PBEsol+D3 run on Ba2La2Cu2S4TeSe (Amm2) finished: ΔEf = -1.72 eV/atom
GGA-PBEsol run on Ga2Cr4VTa (I4/mmm) (remark: doubtful) finished: lowest zone-center optical phonon frequency (negative if imaginary) = 37.87 cm⁻¹
GGA-PBEsol run on ordered Zr0.5Hf1.5AlC (P3m1) finished: incompressibility = 140 GPa
evGW@r²SCAN run on Y4Ba3O9 (R3) finished: calculated E_gap = 5.15 eV; vs lab value: band gap 5.59 eV (powder, diffuse reflectance)
BLYP+U run on anti-ThCr2Si2-type BiGd2O2, ε_biax = +2% in the (001) plane, all other strains zero finished: calculated E_gap = 0.00 eV
r²SCAN run on rutile niobium dioxide, under an applied pressure of 2.5 GPa finished: DOS within ~0.2 eV of EF = 0.446 states/eV per atom
PET-OMat-S (machine-learned potential) run on Mo4NbSi (Amm2), under uniaxial strain of +2% in the [001] direction finished: strain energy Es = 2.854 meV/atom, longitudinal stress in uniaxial tension (+) or compression (−) = 2.890 GPa
r²SCAN run on AuInS2 (P-4m2) finished: ρ_calc = 6.460 g/cm^3, nearest-neighbor distance averaged over all atoms = 2.502 Å, lattice parameter along the a axis = 4.067 Å, c lattice constant = 5.841 Å, mean bond length between the Au site and its 4 nearest neighbours = 2.506 Å